{"compound": "NiPd5Si3", "space_group": "I-4m2", "system": "-0.5% uniaxial strain along [100]", "method": "DFT-HSE06", "volume per atom [Å3/atom]": 15}
{"compound": "Zr3RuZn2", "space_group": "I4/mmm", "system": "I4/mmm order with 56% unlike pairs", "method": "DFT-PBEsol", "volume per atom [Å3/atom]": 18}
{"compound": "C3H3BrO2", "space_group": "Cmc21", "system": "at 2 GPa", "method": "HSE06+D3", "volume per atom [Å3/atom]": 11, "measured": "C3H3BrO2 (Cmc21) at ambient pressure: volume 12.01 Å³/atom (100 K, diffraction)"}
{"compound": "RhGe", "space_group": "Pnma", "method": "AM05", "volume per atom [Å3/atom]": 15, "measured": "volume 15.01 Å³/atom (diffraction)"}